{"compound": "Cs2Rb2HgSb2", "space_group": "R-3m", "method": "PBEsol", "cell volume per atom [Å^3/atom]": 51}
{"compound": "GaBr2I", "space_group": "P6_3/mmc, #194", "method": "HSE06", "cell volume per atom [Å^3/atom]": 44}
{"compound": "cesium vanadium trichloride", "space_group": "P6_3/mmc, #194", "system": "(0001) plane strained biaxially by +1.5%", "method": "PET-OMat-S (machine-learned potential)", "cell volume per atom [Å^3/atom]": 31, "observed": "unstrained CsVCl3 (P63/mmc): volume = 27.28 Å³/atom (diffraction)"}
{"compound": "HfWN2", "space_group": "P-6, #174", "method": "r2SCAN", "cell volume per atom [Å^3/atom]": 12}